Computed values

compound, symmetry, system, theory, remark, result, lab value
WSSe, "R3m, rhombohedral", "biaxial ε∥ = +1%, (0001) plane", PBEsol on HSE06 bands + SOC, doubtful, "μn (directional avg., T = 300 K) 158.0 cm2/V·s; average in-plane electron mobility at 300 K (strain plane) 225.5 cm2/V·s", -
SnSi₇, "Pmm2, orthorhombic", -, PBEsol on HSE06 bands + SOC, -, "μn (directional avg., T = 300 K) 1192 cm2/V·s; Tr(μh)/3 at T = 300 K 472.2 cm2/V·s", -
YSc₂InN₄, "P4mm, tetragonal", "biaxial ε∥ = +2.25%, (001) plane", PBEsol on HSE06 bands + SOC, doubtful, "μn (directional avg., T = 300 K) 130.3 cm2/V·s; average in-plane electron mobility at 300 K (strain plane) 195.2 cm2/V·s; μe at 300 K (⊥ strained plane) 0.564 cm2/V·s", -
zincblende gallium arsenide, -, uniaxial [111] strain of +2.4%, PBEsol on HSE06 bands + SOC, -, "μn (directional avg., T = 300 K) 10300 cm2/V·s; electron mobility parallel to the applied stress at 300 K 10330 cm2/V·s; electron mobility μe at 300 K averaged over directions normal to the stress axis 10280 cm2/V·s; Tr(μh)/3 at T = 300 K 684.0 cm2/V·s; longitudinal hole mobility μh (along the stress, T = 300 K) 218.3 cm2/V·s; mean transverse hole mobility μh (⊥ loading axis, T = 300 K) 916.9 cm2/V·s", "unstrained GaAs (F-43m): hole mobility 400 cm²/(V s) (low field); unstrained GaAs (zinc blende, F-43m): electron mobility 0.85 m²/(V s) (298 K)"
HfSnO₄, "Cmmm, orthorhombic", "biaxial ε∥ = -1.5%, (100) plane", PBEsol on HSE06 bands + SOC, -, "μn (directional avg., T = 300 K) 172.0 cm2/V·s; average in-plane electron mobility at 300 K (strain plane) 173.7 cm2/V·s; μe at 300 K (⊥ strained plane) 168.8 cm2/V·s", -
NaLiS, "F-43m, cubic", -, PBEsol on HSE06 bands + SOC, -, "μn (directional avg., T = 300 K) 56.39 cm2/V·s", -
Ga₃AlP₄, "P-43m, cubic", -, PBEsol on HSE06 bands + SOC, -, "μn (directional avg., T = 300 K) 271.4 cm2/V·s; Tr(μh)/3 at T = 300 K 183.9 cm2/V·s", -
InB₃N₄, "P-43m, cubic", -, PBEsol on HSE06 bands + SOC, -, "μn (directional avg., T = 300 K) 78.92 cm2/V·s; average in-plane electron mobility at 300 K (strain plane) 78.92 cm2/V·s; μe at 300 K (⊥ strained plane) 78.92 cm2/V·s", -
Ge7Si, P-43m, -, PBEsol on HSE06 bands + SOC, -, "μn (directional avg., T = 300 K) 8824 cm2/V·s; Tr(μh)/3 at T = 300 K 1791 cm2/V·s", -
Ga₃AlN₄, "Amm2, orthorhombic", -, PBEsol on HSE06 bands + SOC, -, "μn (directional avg., T = 300 K) 1597 cm2/V·s; electron mobility parallel to the applied stress at 300 K 1558 cm2/V·s; electron mobility μe at 300 K averaged over directions normal to the stress axis 1617 cm2/V·s; Tr(μh)/3 at T = 300 K 75.21 cm2/V·s; longitudinal hole mobility μh (along the stress, T = 300 K) 67.83 cm2/V·s; mean transverse hole mobility μh (⊥ loading axis, T = 300 K) 78.90 cm2/V·s", "Al0.25Ga0.75N (alloy, amorphous): electron mobility 63.1 cm²/(V s) (film, 4.6e+10 carriers per cm³, Hall mobility, undoped, pulsed laser deposited)"
KAu (potassium auride), "Fm-3m, cubic", -, PBEsol on HSE06 bands + SOC, -, "μn (directional avg., T = 300 K) 65.06 cm2/V·s", -
SiGe, "Imm2, orthorhombic", -, PBEsol on HSE06 bands + SOC, doubtful, "μn (directional avg., T = 300 K) 4815 cm2/V·s; Tr(μh)/3 at T = 300 K 1706 cm2/V·s", -
BaCa₂PSb, "P4mm, tetragonal", -, PBEsol on HSE06 bands + SOC, -, "μn (directional avg., T = 300 K) 40.40 cm2/V·s; 300 K electron mobility parallel to the basal plane 49.04 cm2/V·s; μe,∥c (300 K) 23.13 cm2/V·s", -
LiMgInO3, Imm2, -, PBEsol on HSE06 bands + SOC, -, "μn (directional avg., T = 300 K) 150.9 cm2/V·s", -
Sn₂GeSi, "P-4m2, tetragonal", "biaxial ε∥ = -1.5%, (001) plane", PBEsol on HSE06 bands + SOC, -, "μn (directional avg., T = 300 K) 12560 cm2/V·s; average in-plane electron mobility at 300 K (strain plane) 11620 cm2/V·s; μe at 300 K (⊥ strained plane) 14440 cm2/V·s; Tr(μh)/3 at T = 300 K 4734 cm2/V·s; mean mobility of holes parallel to the strained plane at 300 K 5516 cm2/V·s; μp normal to the strained plane at 300 K 3169 cm2/V·s", -
Sc3AlN4, R-3m, -, PBEsol on HSE06 bands + SOC, -, "μn (directional avg., T = 300 K) 688.5 cm2/V·s; 300 K electron mobility parallel to the basal plane 712.3 cm2/V·s; μe,∥c (300 K) 640.8 cm2/V·s; hole mobility μh along [001] at 300 K 689.5 cm2/V·s", -
B₃N₂As, "I-4m2, tetragonal", -, PBEsol on HSE06 bands + SOC, -, "μn (directional avg., T = 300 K) 501.6 cm2/V·s; 300 K electron mobility parallel to the basal plane 682.9 cm2/V·s; μe,∥c (300 K) 139.1 cm2/V·s; electron mobility parallel to the applied stress at 300 K 139.1 cm2/V·s; electron mobility μe at 300 K averaged over directions normal to the stress axis 682.9 cm2/V·s; Tr(μh)/3 at T = 300 K 85.53 cm2/V·s", -
HfZrRh2P2, R3m, -, PBEsol on HSE06 bands + SOC, -, "μn (directional avg., T = 300 K) 168.5 cm2/V·s; 300 K electron mobility parallel to the basal plane 168.0 cm2/V·s; μe,∥c (300 K) 169.5 cm2/V·s; Tr(μh)/3 at T = 300 K 184.7 cm2/V·s; basal-plane μp at 300 K 181.2 cm2/V·s; hole mobility μh along [001] at 300 K 191.7 cm2/V·s", -
wurtzite silicon carbide, -, under +1.2% shear between [11-20] and [1-100], PBEsol on HSE06 bands + SOC, -, "μn (directional avg., T = 300 K) 1704 cm2/V·s; Tr(μh)/3 at T = 300 K 272.5 cm2/V·s", "unstrained SiC (4-layer polytype, P63mc): electron mobility 900 cm²/(V s) (300 K, handbook's upper value for pure samples); unstrained SiC (phase not stated): hole mobility 40 cm²/(V s) (single crystal, 300 K)"
Li₃N (lithium nitride), "Pm-3m, cubic", uniaxial [001] strain of +1%, PBEsol on HSE06 bands + SOC, -, "μn (directional avg., T = 300 K) 543.8 cm2/V·s; electron mobility parallel to the applied stress at 300 K 557.4 cm2/V·s; electron mobility μe at 300 K averaged over directions normal to the stress axis 537.0 cm2/V·s; Tr(μh)/3 at T = 300 K 29.98 cm2/V·s; longitudinal hole mobility μh (along the stress, T = 300 K) 31.11 cm2/V·s; mean transverse hole mobility μh (⊥ loading axis, T = 300 K) 29.41 cm2/V·s", -
wurtzite AlAs, P63mc, -3.6% uniaxial strain along [0001], PBEsol on HSE06 bands + SOC, -, "μn (directional avg., T = 300 K) 513.1 cm2/V·s; electron mobility parallel to the applied stress at 300 K 161.7 cm2/V·s; electron mobility μe at 300 K averaged over directions normal to the stress axis 688.9 cm2/V·s; Tr(μh)/3 at T = 300 K 375.4 cm2/V·s", "unstrained AlAs (cubic, F-43m): electron mobility 180 cm²/(V s) (300 K); unstrained AlAs (zincblende, F-43m): hole mobility 105 cm²/(V s)"
AuInS2, R-3m, -, PBEsol on HSE06 bands + SOC, -, "μn (directional avg., T = 300 K) 291.3 cm2/V·s; 300 K electron mobility parallel to the basal plane 213.5 cm2/V·s; μe,∥c (300 K) 446.8 cm2/V·s; electron mobility parallel to the applied stress at 300 K 446.8 cm2/V·s; electron mobility μe at 300 K averaged over directions normal to the stress axis 213.5 cm2/V·s; Tr(μh)/3 at T = 300 K 30.07 cm2/V·s", -
In₃GaN₄, "I-42m, tetragonal", "biaxial ε∥ = +1%, (001) plane", PBEsol on HSE06 bands + SOC, -, "μn (directional avg., T = 300 K) 3627 cm2/V·s; average in-plane electron mobility at 300 K (strain plane) 3663 cm2/V·s; Tr(μh)/3 at T = 300 K 57.10 cm2/V·s; mean mobility of holes parallel to the strained plane at 300 K 54.48 cm2/V·s", -
Mg2OS, Pmmn, +1.6% biaxial strain in the (001) plane, PBEsol on HSE06 bands + SOC, -, "μn (directional avg., T = 300 K) 140.9 cm2/V·s; average in-plane electron mobility at 300 K (strain plane) 143.4 cm2/V·s; μe at 300 K (⊥ strained plane) 136.0 cm2/V·s", -
RbLiZnO2, P3m1, -, PBEsol on HSE06 bands + SOC, -, "μn (directional avg., T = 300 K) 99.95 cm2/V·s; 300 K electron mobility parallel to the basal plane 107.9 cm2/V·s; μe,∥c (300 K) 83.96 cm2/V·s", -
Al3As2Sb, I-4m2, -4.5% biaxial strain in the (001) plane, PBEsol on HSE06 bands + SOC, doubtful, "μn (directional avg., T = 300 K) 540.4 cm2/V·s; average in-plane electron mobility at 300 K (strain plane) 470.1 cm2/V·s; μe at 300 K (⊥ strained plane) 681.1 cm2/V·s; Tr(μh)/3 at T = 300 K 852.8 cm2/V·s; mean mobility of holes parallel to the strained plane at 300 K 1035 cm2/V·s; μp normal to the strained plane at 300 K 488.9 cm2/V·s", -
SrPbS2, P4/mmm, -, PBEsol on HSE06 bands + SOC, -, "μn (directional avg., T = 300 K) 381.4 cm2/V·s; 300 K electron mobility parallel to the basal plane 392.2 cm2/V·s; μe,∥c (300 K) 359.6 cm2/V·s; Tr(μh)/3 at T = 300 K 384.5 cm2/V·s; basal-plane μp at 300 K 388.0 cm2/V·s; hole mobility μh along [001] at 300 K 377.4 cm2/V·s", -
AlBN2, Pmc21, -, PBEsol on HSE06 bands + SOC, -, "μn (directional avg., T = 300 K) 97.77 cm2/V·s; Tr(μh)/3 at T = 300 K 57.21 cm2/V·s", -
anti-Ruddlesden–Popper Ca₄As₂O, "I4/mmm, tetragonal", -, PBEsol on HSE06 bands + SOC, -, "μn (directional avg., T = 300 K) 94.87 cm2/V·s; 300 K electron mobility parallel to the basal plane 119.5 cm2/V·s; μe,∥c (300 K) 45.65 cm2/V·s; Tr(μh)/3 at T = 300 K 41.81 cm2/V·s; basal-plane μp at 300 K 36.88 cm2/V·s; hole mobility μh along [001] at 300 K 51.67 cm2/V·s", -
tetragonal rutile tin dioxide, -, "biaxial ε∥ = +2.4%, (110) plane", PBEsol on HSE06 bands + SOC, -, "μn (directional avg., T = 300 K) 436.7 cm2/V·s; average in-plane electron mobility at 300 K (strain plane) 460.7 cm2/V·s; μe at 300 K (⊥ strained plane) 388.6 cm2/V·s", "unstrained SnO2 (rutile, P42/mnm): electron mobility 240 cm²/(V s) (single crystal, 300 K, Hall mobility)"
chalcopyrite zinc tin nitride, -, uniaxial [001] strain of -1%, PBEsol on HSE06 bands + SOC, -, "μn (directional avg., T = 300 K) 2418 cm2/V·s; electron mobility parallel to the applied stress at 300 K 2467 cm2/V·s; electron mobility μe at 300 K averaged over directions normal to the stress axis 2393 cm2/V·s; Tr(μh)/3 at T = 300 K 64.58 cm2/V·s; longitudinal hole mobility μh (along the stress, T = 300 K) 67.75 cm2/V·s; mean transverse hole mobility μh (⊥ loading axis, T = 300 K) 62.99 cm2/V·s", "ZnSnN2 (amorphous): electron mobility 1.22 cm²/(V s) (nanostructure, film, 8.1e+18 carriers per cm³, Hall mobility, n-type, annealed at 450 °C, X-ray amorphous, nanocrystalline, Hall effect)"
trigonal selenium, -, under +2.25% shear between [0001] and [1-100], PBEsol on HSE06 bands + SOC, -, "μn (directional avg., T = 300 K) 298.8 cm2/V·s", unstrained Se (P3121): electron mobility 2 cm²/(V s) (293 K)